DFT results

formula; space group; method; bulk modulus K [GPa]; experiment
ZnGa₂S₄; Fd3̄m, no. 227; DFT-r2SCAN; 90; -
VOF; Cmmm; r2SCAN+U; 190; -
Fe₂Co₃Al; Cmmm, no. 65; DFT-r2SCAN; 205; -
TcSi; P2₁3, no. 198; DFT-r2SCAN; 242; -
CdGaBiSe; P3m1, no. 156; r2SCAN+D4; 47; -
NiCoO₂; R3̄m, no. 166; DFT-r2SCAN; 208; -
ReO3-type AlF₃; -; DFT-r2SCAN; 136; AlF3 (R-3c): bulk modulus = 53.06 GPa (powder, 295 K, diamond-anvil X-ray diffraction)
NaFe₅O₈; P4₃32, no. 212; r2SCAN+U; 179; -
Ba₄Be₄Si₁₉; P4₂mc, no. 105; DFT-r2SCAN; 76; -
MnCo₇Al₆; R3̄, no. 148; DFT-r2SCAN; 191; -
InOsO4; P21/c; DFT-r2SCAN; 213; -
TiNb₅Mn₉Sn₄Ge; I4̄, no. 82; DFT-r2SCAN; 115; -